Relaxed structures from a DFT study of Pd on Si's site in HfSiO4 (I41/amd)

They can include metastable forms and reference structures, such as a clean host or a free molecule. Learned potentials proposed many of the starting structures, and made any amorphous part.

A periodic cell (Hf16O64PdSi15, charge -2), relaxed in DD-RSH-CAM with forces of up to 0.24 eV/Å left:
96
Lattice="6.5812 -6.5812 5.9708 6.5812 6.5812 5.9708 -6.5812 -6.5812 5.9708" pbc="T T T"
O 1.196 -1.613 2.646
O -1.227 -1.617 2.688
Si 0.002 -1.638 3.726
Hf 3.159 1.649 3.757
O 3.286 -2.84 4.144
O 3.28 -0.443 4.159
O 0.005 -2.875 4.777
O 0.079 -0.505 4.87
Hf 0 -4.943 5.22
Si 3.297 -1.647 5.222
O -4.438 -5.02 5.572
O 4.48 -4.895 5.619
O -2.068 -4.947 5.664
O 2.086 -4.927 5.667
O 4.502 1.647 5.661
O 2.098 1.619 5.756
O 2.114 -1.685 6.317
O 4.508 -1.642 6.281
Hf 6.614 -1.626 6.604
Si 3.31 -4.954 6.728
Si -3.305 -4.945 6.715
Hf 0.011 -1.662 6.697
Hf 6.571 5.06 6.685
O 6.906 -3.581 6.764
Si 3.327 1.633 6.758
O 6.504 -6.163 6.909
O -0.004 -6.141 7.112
O 0 -3.744 7.118
O 6.572 0.453 7.143
O 6.568 2.869 7.144
O 3.275 -6.173 7.771
O -3.33 -6.139 7.794
O 3.378 -3.761 7.82
O -3.325 -3.716 7.754
O 3.35 0.417 7.818
O 3.327 2.841 7.826
Hf -3.321 -8.203 8.206
Hf 3.295 -8.225 8.208
Si -0.026 -4.944 8.206
Pd 6.091 -4.456 8.205
Hf 3.309 -1.67 8.206
Si 6.582 1.665 8.206
O -1.228 -8.151 8.572
O 1.198 -8.181 8.566
O -1.202 -1.689 8.586
O 1.221 -1.711 8.594
O 5.4 -1.743 8.591
O 7.812 -1.636 8.641
O -1.23 -4.929 9.268
O 1.185 -4.934 9.269
O 5.382 1.64 9.294
O 7.779 1.642 9.299
O 7.802 -4.866 9.503
Si -0.013 -8.169 9.627
O 5.219 -5.273 9.648
Si 0.005 -1.688 9.654
Si 6.592 -1.672 9.684
Hf 3.301 1.628 9.714
Hf 9.874 1.653 9.725
Hf 3.265 -4.975 9.808
O 3.282 -9.454 10.136
O 3.212 -7.057 10.114
O 3.28 -2.869 10.13
O 9.89 -2.842 10.109
O 3.324 -0.475 10.095
O 9.889 -0.437 10.138
O -0.032 -9.396 10.62
O 0.005 -6.986 10.732
O 0.018 -0.46 10.657
O 6.564 -0.448 10.745
O -0.008 -2.864 10.75
O 6.534 -2.843 10.792
Hf 0.033 -11.53 11.2
Si 3.297 -8.239 11.191
Hf 6.588 -4.977 11.182
Hf -0.038 -4.905 11.191
Si 3.286 -1.659 11.19
Si 9.873 -1.653 11.191
O 2.043 -4.948 11.65
O 4.453 -4.908 11.761
O 4.511 -8.225 12.246
O 8.656 -1.668 12.244
O 2.115 -8.157 12.268
O 11.062 -1.67 12.273
O 2.081 -1.641 12.252
O 4.479 -1.648 12.268
Hf 6.567 -1.655 12.657
Si 3.227 -4.929 12.755
O 6.585 -6.166 13.129
O 6.58 -3.718 13.126
O 3.239 -6.141 13.816
O 3.207 -3.715 13.81
Hf 3.282 -8.238 14.174
Si 6.578 -4.939 14.176
O 5.356 -4.94 15.227
O 7.805 -4.948 15.224

A periodic cell (Hf16O64PdSi15, charge -3, net moment 1 μB), relaxed in DD-RSH-CAM with forces of up to 0.18 eV/Å left:
96
Lattice="6.5812 -6.5812 5.9708 6.5812 6.5812 5.9708 -6.5812 -6.5812 5.9708" pbc="T T T"
O -1.224 -1.62 2.692
O 1.204 -1.636 2.652
Si 0.008 -1.648 3.726
Hf 3.157 1.645 3.774
O 3.29 -2.846 4.157
O 3.294 -0.449 4.155
O -0.001 -2.891 4.773
O 0.111 -0.536 4.885
Hf 0.007 -4.954 5.22
Si 3.296 -1.647 5.224
O -4.423 -4.986 5.568
O 4.479 -4.909 5.621
O -2.06 -4.947 5.665
O 2.089 -4.938 5.656
O 4.514 1.647 5.671
O 2.105 1.628 5.772
O 2.111 -1.667 6.314
O 4.502 -1.64 6.284
Hf 6.603 -1.651 6.595
Si -3.298 -4.941 6.717
Si 3.308 -4.943 6.731
O 6.888 -3.546 6.747
Hf 0.012 -1.666 6.698
Hf 6.579 5.061 6.665
Si 3.335 1.644 6.765
O 6.618 -6.21 6.882
O 0 -6.144 7.11
O 0.006 -3.748 7.117
O 6.59 0.454 7.133
O 6.575 2.862 7.149
O 3.274 -6.165 7.768
O -3.32 -6.145 7.782
O -3.312 -3.716 7.759
O 3.285 -3.732 7.797
O 3.348 0.427 7.824
O 3.338 2.855 7.829
Hf -3.32 -8.201 8.206
Hf 3.298 -8.209 8.208
Si -0.014 -4.948 8.207
Pd 5.965 -4.403 8.239
Hf 3.306 -1.661 8.205
Si 6.586 1.654 8.204
O 1.198 -8.167 8.554
O -1.23 -8.145 8.561
O -1.214 -1.704 8.576
O 1.214 -1.702 8.59
O 5.372 -1.635 8.612
O 7.807 -1.641 8.642
O -1.222 -4.936 9.263
O 1.189 -4.949 9.275
O 5.383 1.631 9.293
O 7.782 1.629 9.3
O 7.843 -4.947 9.526
Si -0.014 -8.164 9.614
Si -0.007 -1.694 9.645
O 5.177 -5.425 9.715
Si 6.581 -1.673 9.677
Hf 3.3 1.635 9.713
Hf 9.882 1.65 9.728
Hf 3.304 -4.964 9.813
O 3.288 -9.446 10.133
O 3.165 -7.057 10.114
O 3.297 -2.854 10.114
O 9.887 -2.843 10.114
O 3.298 -0.46 10.109
O 9.889 -0.441 10.128
O -0.033 -9.396 10.588
O -0.009 -0.463 10.637
O -0.001 -6.987 10.725
O -0.006 -2.873 10.737
O 6.535 -2.847 10.785
O 6.579 -0.456 10.755
Hf 6.586 -4.998 11.141
Hf 0.045 -11.526 11.245
Si 3.286 -8.233 11.189
Hf -0.028 -4.911 11.188
Si 3.291 -1.655 11.187
Si 9.875 -1.65 11.189
O 2.049 -4.939 11.65
O 4.456 -4.812 11.793
O 4.509 -8.213 12.234
O 2.089 -1.668 12.249
O 8.662 -1.666 12.242
O 2.114 -8.165 12.276
O 11.065 -1.656 12.27
O 4.484 -1.646 12.26
Hf 6.572 -1.666 12.65
Si 3.224 -4.906 12.763
O 6.574 -6.167 13.127
O 6.599 -3.709 13.136
O 3.243 -6.137 13.805
O 3.18 -3.708 13.836
Hf 3.272 -8.237 14.173
Si 6.578 -4.937 14.177
O 7.81 -4.956 15.223
O 5.349 -4.937 15.219

A periodic cell (Hf16O64PdSi15, charge -4), relaxed in DD-RSH-CAM:
96
Lattice="6.5812 -6.5812 5.9708 6.5812 6.5812 5.9708 -6.5812 -6.5812 5.9708" pbc="T T T"
O 1.206 -1.65 2.687
O -1.223 -1.593 2.701
Si -0.003 -1.615 3.75
Hf 3.23 1.588 3.831
O 3.275 -2.868 4.177
O 3.248 -0.474 4.18
O -0.08 -2.848 4.813
O 0.103 -0.462 4.867
Hf -0.069 -4.952 5.242
Si 3.252 -1.681 5.251
O -2.111 -5.161 5.597
O 4.439 -4.95 5.635
O 2.053 -4.958 5.68
O -4.448 -4.839 5.685
O 2.068 1.633 5.678
O 4.48 1.626 5.714
O 2.055 -1.688 6.323
O 4.454 -1.617 6.316
Si 3.277 -4.947 6.74
Hf -0.074 -1.66 6.723
Hf 6.56 -1.722 6.68
Hf 6.565 5.048 6.689
Si -3.27 -4.751 6.842
Si 3.262 1.636 6.772
O 6.582 -6.229 6.958
O 6.435 -3.615 6.952
O 0.098 -3.757 7.133
O -2.46 -3.358 7.087
O -0.027 -6.149 7.17
O 6.558 0.443 7.157
O 6.564 2.855 7.161
O 3.284 -6.158 7.798
O -3.16 -6.106 7.825
O 3.3 -3.746 7.819
O 3.25 0.42 7.824
O 3.26 2.851 7.828
Hf -3.314 -8.186 8.213
Hf 3.292 -8.223 8.232
Si -0.007 -4.93 8.239
O 8.95 -4.029 8.21
Hf 3.266 -1.666 8.227
Si 6.555 1.648 8.221
O -1.231 -8.192 8.621
O 1.192 -8.192 8.607
O -1.227 -1.661 8.605
O 1.19 -1.711 8.621
O 5.327 -1.648 8.681
O 7.757 -1.631 8.651
Pd 7.173 -4.683 8.764
O -1.232 -4.89 9.304
O 1.188 -4.943 9.314
O 5.337 1.641 9.28
O 7.735 1.656 9.33
O 5.338 -5.036 9.56
Si -0.013 -8.186 9.68
Si -0.026 -1.679 9.677
Si 6.558 -1.674 9.719
Hf 9.852 1.597 9.738
Hf 3.38 -4.953 9.759
Hf 3.266 1.631 9.807
O 3.163 -7.023 10.091
O 3.222 -0.478 10.117
O 3.365 -9.407 10.153
O 3.266 -2.868 10.158
O 9.935 -2.875 10.161
O 9.858 -0.452 10.18
O -0.002 -9.397 10.694
O -0.017 -0.462 10.689
O -0.032 -6.987 10.756
O -0.024 -2.869 10.765
O 6.58 -0.446 10.788
O 6.533 -2.813 10.873
Si 3.318 -8.18 11.209
Hf -0.013 -4.923 11.23
Si 3.275 -1.654 11.213
Si 9.872 -1.659 11.215
Hf 6.482 -4.955 11.263
Hf -0.002 -11.514 11.388
O 2.038 -4.955 11.668
O 4.426 -4.921 11.765
O 4.537 -7.792 12.159
O 2.099 -8.26 12.268
O 4.48 -1.66 12.28
O 8.656 -1.677 12.279
O 11.054 -1.669 12.308
O 2.088 -1.645 12.295
Hf 6.567 -1.648 12.7
Si 3.203 -4.966 12.784
O 6.611 -6.157 13.188
O 6.572 -3.721 13.189
O 3.179 -6.169 13.849
O 3.211 -3.727 13.819
Hf 3.25 -8.443 14.133
Si 6.572 -4.943 14.257
O 5.324 -4.942 15.262
O 7.788 -4.932 15.31

A periodic cell (Hf16O64PdSi15, net moment 2 μB), relaxed in DD-RSH-CAM with forces of up to 0.20 eV/Å left:
96
Lattice="6.5812 -6.5812 5.9708 6.5812 6.5812 5.9708 -6.5812 -6.5812 5.9708" pbc="T T T"
O -1.181 -1.581 2.628
O 1.216 -1.629 2.674
Si 0 -1.63 3.734
Hf 3.328 1.623 3.77
O 3.331 -0.452 4.146
O 3.302 -2.861 4.164
O -0.009 -2.856 4.79
O -0.069 -0.461 4.848
Hf -0.001 -4.936 5.223
Si 3.29 -1.647 5.225
O 4.476 -5.007 5.6
O -4.48 -4.866 5.608
O -2.082 -4.926 5.661
O 2.082 -4.947 5.659
O 4.516 1.639 5.656
O 2.108 1.656 5.718
O 2.076 -1.636 6.286
O 4.485 -1.606 6.304
Si -3.306 -4.937 6.717
Si 3.307 -4.937 6.715
Hf -0.014 -1.659 6.705
Hf 6.563 -1.607 6.676
Hf 6.602 4.908 6.684
Si 3.324 1.65 6.753
O 6.825 -6.186 6.878
O 6.31 -3.677 6.875
O 0.004 -6.138 7.122
O -0.002 -3.736 7.122
O 6.578 0.446 7.144
O 6.585 2.848 7.145
O -3.302 -6.153 7.777
O 3.355 -6.117 7.821
O -3.36 -3.757 7.824
O 3.308 -3.722 7.777
O 3.321 0.446 7.823
O 3.342 2.864 7.813
Hf -3.289 -8.23 8.209
Hf 3.307 -8.211 8.214
Si 0.003 -4.937 8.198
Pd 6.61 -4.909 8.21
Hf 3.288 -1.643 8.212
Si 6.581 1.647 8.223
O -1.2 -8.196 8.598
O 1.22 -8.176 8.607
O -1.221 -1.697 8.609
O 1.199 -1.677 8.598
O 5.365 -1.658 8.643
O 7.761 -1.716 8.597
O -1.198 -4.939 9.277
O 1.203 -4.932 9.275
O 5.379 1.648 9.297
O 7.782 1.642 9.298
O 7.841 -5.208 9.546
O 5.332 -4.694 9.541
Si 0.006 -8.194 9.666
Hf 3.264 -4.919 9.742
Si -0.005 -1.678 9.668
Si 6.58 -1.662 9.704
Hf 9.858 1.632 9.711
Hf 3.303 1.659 9.718
O 3.31 -9.408 10.104
O 3.294 -7.003 10.136
O 9.869 -2.87 10.135
O 3.254 -2.841 10.115
O 9.85 -0.468 10.103
O 3.279 -0.43 10.136
O 0.011 -9.41 10.702
O -0.011 -0.462 10.703
O -0.006 -7.001 10.763
O 0.005 -2.869 10.765
O 6.653 -2.836 10.813
O 6.593 -0.438 10.761
Hf -0.001 -11.519 11.102
Si 3.282 -8.22 11.195
Hf 0.005 -4.934 11.197
Si 9.879 -1.654 11.196
Si 3.291 -1.646 11.195
Hf 6.579 -4.94 11.289
O 2.067 -4.931 11.627
O 4.476 -4.947 11.689
O 2.065 -8.231 12.254
O 4.47 -8.25 12.287
O 2.096 -1.683 12.274
O 4.506 -1.658 12.255
O 8.692 -1.627 12.288
O 11.096 -1.643 12.256
Si 3.259 -4.942 12.723
Hf 6.593 -1.634 12.676
O 6.577 -6.153 13.129
O 6.587 -3.721 13.128
O 3.24 -6.158 13.782
O 3.261 -3.736 13.792
Hf 3.274 -8.243 14.177
Si 6.581 -4.937 14.181
O 5.365 -4.941 15.234
O 7.797 -4.932 15.234

A periodic cell (Hf16O64PdSi15), relaxed in DD-RSH-CAM with forces of up to 0.14 eV/Å left:
96
Lattice="6.5812 -6.5812 5.9708 6.5812 6.5812 5.9708 -6.5812 -6.5812 5.9708" pbc="T T T"
O -1.186 -1.581 2.633
O 1.208 -1.604 2.663
Si 0 -1.626 3.734
Hf 3.327 1.635 3.775
O 3.295 -2.85 4.156
O 3.317 -0.442 4.152
O -0.006 -2.857 4.786
O -0.043 -0.467 4.856
Hf 0 -4.936 5.225
Si 3.293 -1.644 5.225
O 4.47 -4.98 5.593
O -4.475 -4.895 5.6
O -2.081 -4.93 5.665
O 2.079 -4.943 5.664
O 4.522 1.641 5.657
O 2.118 1.655 5.729
O 2.087 -1.642 6.294
O 4.495 -1.62 6.298
Si -3.311 -4.937 6.717
Si 3.311 -4.937 6.715
Hf -0.007 -1.661 6.704
Hf 6.572 -1.609 6.673
Hf 6.589 4.906 6.68
O 6.441 -3.7 6.839
Si 3.335 1.648 6.758
O 6.692 -6.16 6.852
O 0.001 -6.138 7.119
O 0 -3.736 7.119
O 6.581 0.446 7.147
O 6.583 2.848 7.148
O -3.329 -6.146 7.788
O 3.356 -6.122 7.817
O -3.361 -3.752 7.819
O 3.333 -3.729 7.787
O 3.338 0.44 7.824
O 3.351 2.861 7.818
Hf -3.292 -8.226 8.21
Hf 3.302 -8.216 8.21
Si 0.002 -4.937 8.195
Pd 6.604 -4.914 8.21
Hf 3.292 -1.648 8.21
Si 6.581 1.647 8.225
O -1.204 -8.18 8.596
O 1.216 -8.167 8.602
O -1.216 -1.704 8.606
O 1.204 -1.691 8.6
O 5.372 -1.685 8.632
O 7.766 -1.717 8.601
O -1.199 -4.936 9.274
O 1.203 -4.935 9.273
O 5.38 1.645 9.301
O 7.782 1.645 9.301
O 7.818 -5.077 9.581
O 5.358 -4.826 9.568
Si 0.004 -8.183 9.662
Hf 3.261 -4.93 9.741
Si -0.003 -1.686 9.666
Si 6.581 -1.666 9.703
Hf 9.857 1.637 9.717
Hf 3.304 1.651 9.72
O 3.308 -9.412 10.108
O 3.289 -7.008 10.134
O 3.268 -2.851 10.121
O 9.874 -2.866 10.135
O 9.852 -0.463 10.106
O 3.286 -0.442 10.128
O 0.011 -9.4 10.691
O -0.008 -0.47 10.698
O -0.003 -6.996 10.763
O 0.004 -2.873 10.767
O 6.623 -2.831 10.82
O 6.588 -0.437 10.756
Hf -0.003 -11.516 11.092
Si 3.286 -8.223 11.196
Hf 0.003 -4.934 11.196
Si 9.877 -1.651 11.195
Si 3.288 -1.649 11.195
Hf 6.583 -4.94 11.299
O 2.064 -4.933 11.624
O 4.467 -4.945 11.693
O 2.071 -8.225 12.257
O 4.474 -8.247 12.285
O 2.086 -1.669 12.27
O 4.494 -1.651 12.264
O 8.688 -1.629 12.283
O 11.091 -1.648 12.257
Si 3.251 -4.94 12.725
Hf 6.589 -1.633 12.671
O 6.58 -6.155 13.135
O 6.584 -3.718 13.134
O 3.233 -6.153 13.785
O 3.246 -3.732 13.791
Hf 3.28 -8.238 14.181
Si 6.582 -4.936 14.181
O 5.363 -4.938 15.227
O 7.8 -4.934 15.228

A periodic cell (Hf16O64PdSi15, charge -3, net moment 1 μB), relaxed in HSE06 with forces of up to 0.18 eV/Å left:
96
Lattice="6.5812 -6.5812 5.9708 6.5812 6.5812 5.9708 -6.5812 -6.5812 5.9708" pbc="T T T"
O 1.209 -1.635 2.649
O -1.231 -1.629 2.69
Si 0.008 -1.65 3.728
Hf 3.154 1.647 3.764
O 3.285 -2.851 4.152
O 3.295 -0.44 4.155
O -0.001 -2.899 4.778
O 0.123 -0.534 4.89
Hf 0.012 -4.958 5.22
Si 3.294 -1.647 5.224
O -4.425 -5.002 5.564
O 2.087 -4.941 5.649
O 4.49 -4.899 5.619
O -2.052 -4.946 5.662
O 4.517 1.648 5.665
O 2.09 1.633 5.756
O 2.102 -1.668 6.316
O 4.506 -1.65 6.29
Hf 6.599 -1.655 6.615
Si -3.296 -4.941 6.716
Si 3.312 -4.94 6.73
Hf 0.013 -1.664 6.707
Hf 6.576 5.066 6.676
O 6.942 -3.553 6.779
Si 3.328 1.646 6.755
O 6.608 -6.197 6.916
O 0.003 -6.155 7.111
O 0.008 -3.742 7.117
O 6.595 0.45 7.128
O 6.577 2.874 7.146
O 3.269 -6.17 7.77
O -3.317 -6.149 7.786
O -3.311 -3.708 7.758
O 3.256 -3.723 7.798
O 3.339 0.421 7.815
O 3.333 2.863 7.825
Hf -3.318 -8.203 8.206
Hf 3.291 -8.214 8.208
Si -0.015 -4.951 8.209
Pd 5.951 -4.387 8.244
Hf 3.299 -1.655 8.206
Si 6.588 1.658 8.202
O 1.202 -8.183 8.566
O -1.238 -8.15 8.568
O -1.223 -1.698 8.581
O 1.219 -1.694 8.598
O 5.365 -1.614 8.609
O 7.811 -1.634 8.64
O 1.194 -4.955 9.281
O -1.233 -4.937 9.264
O 5.378 1.631 9.292
O 7.792 1.631 9.299
O 7.832 -4.948 9.493
Si -0.019 -8.176 9.629
O 5.186 -5.474 9.683
Si -0.009 -1.686 9.654
Si 6.58 -1.677 9.678
Hf 3.298 1.633 9.704
Hf 9.886 1.651 9.721
Hf 3.314 -4.96 9.787
O 3.284 -9.454 10.135
O 3.158 -7.051 10.107
O 3.302 -2.859 10.11
O 9.884 -2.849 10.11
O 3.3 -0.452 10.106
O 9.889 -0.431 10.127
O -0.051 -9.416 10.611
O -0.005 -6.989 10.737
O -0.008 -2.874 10.744
O -0.01 -0.447 10.653
O 6.534 -2.855 10.79
O 6.579 -0.452 10.76
Hf 6.584 -5 11.131
Si 3.283 -8.228 11.189
Hf -0.024 -4.912 11.188
Si 3.289 -1.654 11.187
Si 9.874 -1.649 11.19
Hf 0.047 -11.524 11.254
O 2.052 -4.934 11.638
O 4.478 -4.817 11.769
O 4.516 -8.211 12.234
O 8.653 -1.665 12.246
O 2.107 -8.151 12.281
O 2.08 -1.663 12.251
O 11.071 -1.655 12.273
O 4.49 -1.643 12.263
Si 3.236 -4.906 12.747
Hf 6.573 -1.67 12.657
O 6.575 -6.175 13.125
O 6.596 -3.703 13.135
O 3.252 -6.14 13.796
O 3.192 -3.701 13.823
Hf 3.275 -8.23 14.173
Si 6.579 -4.939 14.177
O 7.816 -4.953 15.226
O 5.342 -4.939 15.219

A periodic cell (Hf16O64PdSi15, charge -3, net moment 1 μB), relaxed in DD-RSH-CAM with forces of up to 0.25 eV/Å left:
96
Lattice="6.5812 -6.5812 5.9708 6.5812 6.5812 5.9708 -6.5812 -6.5812 5.9708" pbc="T T T"
O 1.205 -1.636 2.649
O -1.225 -1.62 2.695
Si 0.01 -1.65 3.725
Hf 3.156 1.646 3.774
O 3.287 -2.845 4.159
O 3.291 -0.449 4.156
O -0.002 -2.894 4.772
O 0.136 -0.539 4.884
Hf 0.006 -4.956 5.22
Si 3.295 -1.646 5.225
O -4.431 -4.973 5.577
O 4.476 -4.911 5.621
O -2.062 -4.948 5.665
O 2.088 -4.941 5.659
O 4.515 1.648 5.671
O 2.107 1.624 5.772
O 2.113 -1.673 6.318
O 4.503 -1.636 6.282
Hf 6.602 -1.649 6.598
Si -3.296 -4.938 6.719
Si 3.307 -4.945 6.732
Hf 0.015 -1.667 6.698
Hf 6.58 5.062 6.665
O 6.838 -3.558 6.766
Si 3.337 1.642 6.764
O 6.619 -6.201 6.891
O -0.001 -6.145 7.113
O 0.009 -3.749 7.119
O 6.589 0.456 7.131
O 6.574 2.864 7.145
O 3.272 -6.167 7.771
O -3.322 -6.143 7.782
O -3.309 -3.713 7.76
O 3.29 -3.733 7.796
O 3.349 0.427 7.825
O 3.338 2.853 7.828
Hf -3.32 -8.2 8.207
Hf 3.297 -8.21 8.208
Si -0.014 -4.95 8.21
Hf 3.309 -1.662 8.207
Si 6.585 1.657 8.201
Pd 5.941 -4.418 8.262
O -1.23 -8.15 8.566
O 1.199 -8.17 8.55
O -1.214 -1.706 8.573
O 1.213 -1.701 8.588
O 5.374 -1.635 8.61
O 7.809 -1.637 8.641
O 1.191 -4.951 9.277
O -1.223 -4.935 9.265
O 5.383 1.63 9.29
O 7.781 1.629 9.297
O 7.835 -4.939 9.516
Si -0.01 -8.166 9.615
Si -0.007 -1.694 9.643
O 5.186 -5.472 9.72
Si 6.582 -1.673 9.676
Hf 3.297 1.635 9.712
Hf 9.882 1.652 9.726
Hf 3.315 -4.96 9.804
O 3.293 -9.448 10.131
O 3.149 -7.058 10.115
O 3.299 -2.849 10.11
O 9.887 -2.841 10.114
O 3.297 -0.456 10.112
O 9.888 -0.439 10.124
O -0.016 -9.397 10.591
O -0.011 -0.464 10.634
O 0.001 -6.986 10.723
O -0.006 -2.873 10.736
O 6.536 -2.845 10.784
O 6.579 -0.455 10.752
Hf 6.586 -4.996 11.138
Hf 0.037 -11.528 11.247
Si 3.286 -8.235 11.187
Hf -0.026 -4.912 11.187
Si 3.293 -1.655 11.187
Si 9.876 -1.648 11.188
O 2.052 -4.939 11.647
O 4.457 -4.784 11.788
O 4.513 -8.205 12.227
O 2.09 -1.667 12.248
O 8.663 -1.662 12.241
O 2.116 -8.179 12.278
O 11.065 -1.655 12.269
O 4.485 -1.642 12.263
Hf 6.573 -1.666 12.651
Si 3.227 -4.899 12.759
O 6.569 -6.165 13.122
O 6.602 -3.709 13.136
O 3.251 -6.132 13.798
O 3.18 -3.706 13.837
Hf 3.273 -8.234 14.17
Si 6.579 -4.937 14.176
O 7.81 -4.958 15.222
O 5.35 -4.932 15.219

A periodic cell (Hf16O64PdSi15, charge -1, atomic moments summing to 0.9 μB), relaxed in r2SCAN with forces of up to 0.13 eV/Å left:
96
Lattice="6.5812 -6.5812 5.9708 6.5812 6.5812 5.9708 -6.5812 -6.5812 5.9708" pbc="T T T"
O -1.205 -1.594 2.646
O 1.227 -1.595 2.687
Si -0.007 -1.623 3.744
O 1.339 1.294 3.675
Hf 3.329 1.616 3.82
O 3.366 -0.451 4.147
O 3.293 -2.874 4.165
O -0.007 -2.874 4.792
O -0.094 -0.481 4.894
Hf -0.003 -4.932 5.229
Si 3.282 -1.647 5.229
O 4.448 -5.022 5.564
O -4.511 -4.884 5.632
O -2.082 -4.914 5.669
O 2.054 -4.936 5.666
O 4.545 1.647 5.672
O 2.11 1.685 5.776
O 2.055 -1.635 6.293
O 4.478 -1.564 6.311
Hf 6.545 -1.6 6.637
Si -3.316 -4.946 6.731
Si 3.306 -4.936 6.714
Hf -0.017 -1.654 6.718
Hf 6.588 5.028 6.717
O 6.224 -3.59 6.783
Si 3.35 1.663 6.782
O 6.645 -6.115 6.943
O 0.001 -6.143 7.117
O 0.001 -3.718 7.126
O 6.589 0.462 7.144
O 6.592 2.902 7.152
O -3.284 -6.17 7.791
O 3.335 -6.135 7.811
O -3.412 -3.75 7.839
O 3.333 -3.702 7.771
O 3.334 0.441 7.849
O 3.37 2.889 7.842
Hf -3.29 -8.223 8.217
Hf 3.31 -8.2 8.215
Si 0.028 -4.933 8.209
Pd 6.932 -4.58 8.214
Hf 3.288 -1.638 8.211
Si 6.578 1.68 8.22
O -1.211 -8.176 8.579
O 1.236 -8.139 8.587
O 7.76 -1.758 8.589
O -1.236 -1.684 8.62
O 1.209 -1.662 8.609
O 5.341 -1.632 8.637
O -1.191 -4.921 9.284
O 1.25 -4.919 9.277
O 5.367 1.653 9.311
O 7.792 1.652 9.303
O 5.395 -4.866 9.485
Si 0.01 -8.16 9.647
Hf 3.375 -4.923 9.712
Si -0.008 -1.66 9.685
Si 6.564 -1.664 9.697
Hf 9.856 1.635 9.71
Hf 3.288 1.663 9.73
O 3.291 -9.42 10.117
O 3.303 -6.995 10.136
O 9.877 -2.877 10.133
O 3.272 -2.848 10.11
O 9.824 -0.457 10.092
O 3.27 -0.415 10.143
O 0.032 -9.401 10.652
O -0.014 -0.427 10.72
O -0.007 -6.965 10.757
O 0.008 -2.855 10.781
O 6.627 -2.859 10.797
O 6.596 -0.43 10.76
Hf -0.042 -11.497 11.159
Si 3.278 -8.217 11.203
Hf 6.595 -4.971 11.24
Hf 0.034 -4.896 11.199
Si 9.875 -1.651 11.196
Si 3.284 -1.645 11.2
O 2.074 -4.921 11.618
O 4.502 -4.942 11.679
O 4.472 -8.268 12.308
O 2.052 -8.214 12.265
O 2.081 -1.658 12.289
O 4.514 -1.659 12.257
O 8.672 -1.639 12.283
O 11.096 -1.627 12.264
Si 3.269 -4.937 12.714
Hf 6.592 -1.64 12.671
O 6.576 -6.163 13.136
O 6.585 -3.696 13.128
O 3.244 -6.166 13.779
O 3.267 -3.72 13.791
Hf 3.272 -8.239 14.184
Si 6.586 -4.924 14.185
O 5.347 -4.935 15.234
O 7.815 -4.925 15.242

A periodic cell (Hf16O64PdSi15, charge -3, atomic moments summing to 0.9 μB), relaxed in r2SCAN with forces of up to 0.11 eV/Å left:
96
Lattice="6.5812 -6.5812 5.9708 6.5812 6.5812 5.9708 -6.5812 -6.5812 5.9708" pbc="T T T"
O -1.217 -1.639 2.641
O 1.234 -1.636 2.694
Si -0.016 -1.65 3.729
O 1.389 0.96 3.747
Hf 3.237 1.621 3.793
O 3.468 -0.469 4.134
O 3.287 -2.879 4.154
O 0.002 -2.909 4.778
O -0.19 -0.542 4.902
Hf -0.007 -4.959 5.219
Si 3.301 -1.65 5.213
O 4.449 -4.958 5.578
O -4.488 -4.91 5.608
O -2.078 -4.945 5.647
O 2.055 -4.948 5.658
O 4.527 1.653 5.657
O 2.093 1.827 5.776
O 2.054 -1.614 6.25
O 4.477 -1.613 6.317
Hf 6.56 -1.642 6.621
Si -3.309 -4.942 6.725
Si 3.298 -4.933 6.718
Hf -0.022 -1.663 6.704
Hf 6.583 5.068 6.684
O 6.383 -3.562 6.83
Si 3.334 1.692 6.762
O 6.547 -6.189 6.934
O 0.001 -6.16 7.11
O -0.01 -3.737 7.116
O 6.57 0.449 7.125
O 6.586 2.882 7.139
O -3.268 -6.176 7.771
O 3.32 -6.151 7.785
O -3.262 -3.714 7.79
O 3.303 -3.698 7.765
O 3.309 0.443 7.805
O 3.388 2.888 7.856
Hf -3.294 -8.213 8.209
Hf 3.316 -8.2 8.207
Si 0.011 -4.952 8.211
Hf 3.303 -1.645 8.197
Si 6.577 1.662 8.2
Pd 7.284 -4.441 8.32
O -1.208 -8.186 8.554
O 1.24 -8.166 8.582
O -1.222 -1.683 8.597
O 1.226 -1.695 8.578
O 5.344 -1.633 8.634
O 7.8 -1.613 8.607
O -1.207 -4.954 9.282
O 1.235 -4.937 9.269
O 5.367 1.629 9.296
O 7.793 1.631 9.291
O 5.339 -4.934 9.472
Si 0.004 -8.182 9.633
Hf 3.428 -4.932 9.728
Si 0.01 -1.679 9.656
Si 6.58 -1.678 9.678
Hf 9.872 1.638 9.706
Hf 3.279 1.655 9.714
O 3.298 -9.436 10.125
O 3.292 -7.015 10.12
O 3.276 -2.851 10.108
O 9.86 -2.854 10.097
O 3.274 -0.425 10.113
O 9.867 -0.437 10.111
O -0.007 -9.423 10.627
O -0.003 -6.986 10.739
O 0.007 -2.875 10.746
O 0.018 -0.437 10.661
O 6.614 -2.857 10.797
O 6.583 -0.446 10.758
Hf 6.575 -5.005 11.118
Si 3.285 -8.223 11.196
Hf 0.015 -4.911 11.183
Si 9.87 -1.653 11.185
Si 3.285 -1.644 11.186
Hf -0.033 -11.525 11.268
O 2.058 -4.931 11.628
O 4.494 -4.958 11.713
O 4.51 -1.657 12.245
O 4.473 -8.258 12.301
O 2.063 -8.215 12.255
O 11.085 -1.662 12.251
O 2.084 -1.647 12.274
O 8.666 -1.64 12.269
Si 3.252 -4.937 12.719
Hf 6.586 -1.671 12.657
O 6.602 -6.176 13.117
O 6.558 -3.698 13.132
O 3.241 -6.162 13.787
O 3.254 -3.714 13.79
Hf 3.278 -8.234 14.177
Si 6.583 -4.938 14.176
O 5.342 -4.963 15.227
O 7.822 -4.927 15.225
